{"compound": "GeSi2O6", "space_group": "C2", "system": "-1.2% [100] uniaxial strain", "method": "PBE+D3(BJ)", "computed direct gap Eg,dir [eV]": 4.772}
{"compound": "CdHgBe2S4", "space_group": "P3m1", "system": "+1.5% uniaxial strain along [0001]", "method": "GGA-PBEsol", "cell parameter a [Å]": 3.711, "unit cell dimension c [Å]": 12.94, "mass per unit volume [g/cc]": 4.942, "average nearest-neighbour interatomic distance [Å]": 2.240, "min. Cd–1NN distance [Å]": 2.470, "longest center-to-vertex distance in the Cd coordination polyhedron [Å]": 2.494}
{"compound": "Cu8O3S", "space_group": "P-42m", "method": "MACE-MPA-0+D3(BJ) (machine-learned potential)", "remark": "doubtful: it relaxed to a cell whose proportions differ from the given one's by over 8%; without LO-TO splitting", "highest optical phonon frequency at Γ [cm^-1]": 596}
{"compound": "CdHg2Se3", "space_group": "Imm2", "method": "MACE-MPA-0 (machine-learned potential)", "ΔEf [eV per atom]": -0.35}
{"compound": "InBeAs", "space_group": "P63/mmc", "method": "GGA-PBEsol", "remark": "doubtful", "lowest zone-centre optic mode frequency (negative when imaginary) [cm^-1]": 31.89}
{"compound": "Ta3VN4O4", "space_group": "Cm", "method": "r²SCAN", "remark": "doubtful", "mh* (harmonic average over directions) [m0]": 1.556}
{"compound": "2H-SnS2", "space_group": "P-3m1", "system": "-2.4% biaxial strain in the (0001) plane", "method": "HSE06", "computed direct gap Eg,dir [eV]": 2.739, "expt.": "unstrained SnS2 (P-3m1): smallest direct gap 2.88 eV (optical measurement)"}
{"compound": "Fe2ZrSi2", "space_group": "I4/mmm", "method": "LDA", "computed VBM–CBM gap [eV]": 0.00}
{"compound": "tritin tetranitride", "space_group": "I-43d", "method": "GGA-PBEsol", "V/N [Å³/atom]": 14.6}
{"compound": "TiPdSi2", "space_group": "P4/mmm", "method": "GGA-PBE", "mass per unit volume [g/cc]": 6.092, "average nearest-neighbour interatomic distance [Å]": 2.682, "cell parameter a [Å]": 4.020, "unit cell dimension c [Å]": 3.550, "average Pd-site bond length (12 nearest neighbors) [Å]": 2.735}
{"compound": "InAl2P3", "space_group": "P3m1", "method": "HSE06@PBE", "computed VBM–CBM gap [eV]": 2.01}
{"compound": "Ga3AlP3As", "space_group": "R3m", "method": "GGA-PBE", "V/N [Å³/atom]": 21.7}
{"compound": "In3Ga2P2As3", "space_group": "R3m", "system": "under 3 GPa pressure", "method": "GGA-PBEsol", "V/N [Å³/atom]": 23.8}
{"compound": "titanium orthosilicate", "space_group": "C2", "method": "optB88-vdW", "remark": "doubtful: it includes the strain energy of another functional's geometry", "ΔEf [eV per atom]": -3.06}
{"compound": "PbSnTe2", "space_group": "P4/mmm", "method": "GGA-PBEsol", "lowest zone-centre optic mode frequency (negative when imaginary) [cm^-1]": 19.34}
{"compound": "TaNbN2", "space_group": "P-6m2", "system": "P-6m2 chemical order, 25% hetero-pairs", "method": "GGA-PBEsol", "V/N [Å³/atom]": 10.4}